Calculated properties

Formula	Space group	Case	Method	Remark	Result	measured
Ca₂AsF	R-3m, rhombohedral	10 GPa	HSE06 hybrid DFT	-	computed smallest valence-to-conduction band gap at the same k-point 3.398 eV	-
AuCl	P63mc	-	PBE+D3	without LO-TO splitting	top zone-centre optical mode 305 cm^-1	-
HfZr₃O₈	C2/m, monoclinic	-	DFT-LDA	doubtful	hole effective mass mh* harmonically averaged over directions 0.701 mₑ	-
SiO₂	P2₁3, cubic	-	MACE-MPA-0 (machine-learned potential)	-	atomic volume 15.8 Å^3/atom	volume 15.29 Å³/atom (diffraction)
AlBSb₂	Pmma, orthorhombic	-	DFT-LDA	doubtful: it relaxed to a cell whose proportions differ from the given one's by over 8%	atomic volume 22.5 Å^3/atom	-
Al₃V₃N₈	P-6, hexagonal	-0.8% [1-100] uniaxial strain	MACE-MPA-0 (machine-learned potential)	-	total energy per atom referenced to zero strain 0.216 meV atom⁻¹; stress along the uniaxial loading direction (positive for tension) -0.659 GPa	-
ScInAlN₃	Imm2, orthorhombic	-	r2SCAN meta-GGA	-	CBM effective mass 0.56 mₑ	-
Cd₃SnS₄	Cmmm, orthorhombic	-	DFT (PBEsol)	-	atomic volume 20.6 Å^3/atom	-